PBE+rVV10L predicts that a (001) thin film of Al4 Ti1 (slab thickness ca. 10 Å, Miller indices {310} in the underlying cubic lattice, Pt substitution at the outermost Al positions) has an E_vac − E_F of 4.8 eV. DFT-PBE predicts that the point defect V_Te× (6-fold site) in a sheet of La1 Te3 (32-atom simulation cell) has an E_vac − E_F of 5.1 eV. DFT-PBE gives trigonal Al2 N3 Y1(10-10) surface (P-3m1, trigonal) (film thickness 10.8 Å) an E_vac − E_F of 3.7 eV. DFT-PBEsol predicts that FeB-type TiSi(001) surface (film thickness 9.9 Å) has an E_vac − E_F of 4.3 eV. RPBE predicts that the (110) face of tetrataenite (NiFe) (film thickness 7.0 Å) has an E_vac − E_F of 4.0 eV. PBE+D3(BJ) predicts that tetragonal Au2 Ca2 Pb1(100) surface (P4/mbm, tetragonal) (film thickness 3.9 Å) has an E_vac − E_F of 3.3 eV. rev-vdW-DF2 predicts that an ultrathin sheet of rhombohedral Pb1 Se2 Sn1 Te1 (R3m, rhombohedral) (2 monolayers) (remark: doubtful) has an E_vac − E_F of 5.5 eV. DFT (r2SCAN) gives the point defect As_Se (next to 1 Hf and 2 Ta) in a sheet of Hf1 Pt1 Se6 Ta1 (sublattice concentration 1/18) an E_vac − E_F of 4.7 eV. DFT-PBEsol predicts that tetragonal Ru2 Ta1 Ti1(110) surface (P4/mmm, tetragonal) (film thickness 4.4 Å) has an E_vac − E_F of 4.4 eV. DFT-PBEsol predicts that hexagonal Fe1 Pd1(10-10) surface (P6_3/mmc, hexagonal) (film thickness 9.3 Å) has an E_vac − E_F of 4.9 eV. DFT (LDA) predicts that an ultrathin sheet of graphite (C) (P6_3/mmc, hexagonal) (4 monolayers) has an E_vac − E_F of 4.6 eV. When C (bilayer graphene on H-terminated SiC, P63/mmc) is measured, the work function is 4.92 eV (few layers, 2 layers, frequency-modulated Kelvin probe force microscopy). DFT-PBE gives monoclinic Ti2 W3(100) surface (C2/m, monoclinic) (film thickness 12.9 Å) an E_vac − E_F of 3.9 eV. AM05 predicts that a (110) film of ScAu2In (about 7 Å thick, with Li for the outermost Au) has an E_vac − E_F of 3.4 eV. RPBE predicts that tetragonal Cd1 Mn2 Si1(110) surface (P4/mmm, tetragonal) (film thickness 7.7 Å) has an E_vac − E_F of 4.0 eV. DFT-PBEsol predicts that the point defect V_Se× in a sheet of Ge1 S1 Se1 (-1% in-plane biaxial strain, 36-atom supercell) (remark: doubtful) has an E_vac − E_F of 5.2 eV. DFT (LDA) predicts that cubic Hf1 P1(001) surface (Fm-3m, cubic) (film thickness 15.7 Å) has an E_vac − E_F of 4.0 eV. DFT-PBE predicts that orthorhombic Si4 Ti1 V1(010) surface (Amm2, orthorhombic) (film thickness 7.0 Å) has an E_vac − E_F of 4.5 eV. DFT-PBE predicts that trigonal B1 In1 P2(11-20) surface (P3m1, trigonal) (film thickness 5.5 Å) has an E_vac − E_F of 4.9 eV. DFT (LDA) gives the point defect Bi_W in a sheet of Se2 W1 (sublattice concentration 1/12) an E_vac − E_F of 5.1 eV. DFT-PBEsol gives the (110) surface of MnFe2Ni3 (Pmmm) (8.1 Å film) an E_vac − E_F of 4.9 eV. DFT-PBE predicts that hexagonal N2 V1 W1(11-20) surface (P-6m2, hexagonal) (film thickness 8.5 Å) has an E_vac − E_F of 4.5 eV. DFT (LDA) predicts that rock-salt CdO(001) surface (film thickness 14.1 Å) has an E_vac − E_F of 5.1 eV. DFT-PBE gives hexagonal N3 Nb1 Ta2(10-10) surface (P-62m, hexagonal) (film thickness 9.0 Å) an E_vac − E_F of 4.7 eV. DFT-PBEsol gives hexagonal C1 Ta1(11-20) surface (P6_3/mmc, hexagonal) (film thickness 7.4 Å) an E_vac − E_F of 4.2 eV. Measurements on C1 Ta1 (Fm-3m) find a work function of 4.38 eV. DFT (r2SCAN) gives rhombohedral In2 P1 Sb1(11-20) surface (R-3m, rhombohedral) (film thickness 8.0 Å) an E_vac − E_F of 4.2 eV. MS2 gives a (110) thin film of Ta (slab thickness of about 9 Å) an E_vac − E_F of 4.9 eV. DFT-PBEsol gives a (001) thin film of B1 Ta1 (approx. thickness 8 Å, Nb instead of the outermost Ta) an E_vac − E_F of 3.5 eV. DFT (LDA) gives the (010) surface of FeAsS (P21/c) (8.4 Å film) (remark: doubtful) an E_vac − E_F of 5.0 eV. DFT (LDA) predicts that a sheet of ZrSnS2Se2 (P2/m) (2 layers) has an E_vac − E_F of 6.3 eV. PBE+D3 gives the point defect Br_Te in a sheet of Ga1 Te1 (sublattice concentration 1/18) an E_vac − E_F of 3.8 eV. DFT-PBE predicts that rhombohedral Co1 Ge1 Ni1 Si3(11-20) surface (R3m, rhombohedral) (film thickness 7.7 Å) has an E_vac − E_F of 4.9 eV. DFT-PBE gives orthorhombic Pd3 Pt2(110) surface (Immm, orthorhombic) (film thickness 9.1 Å) an E_vac − E_F of 5.4 eV.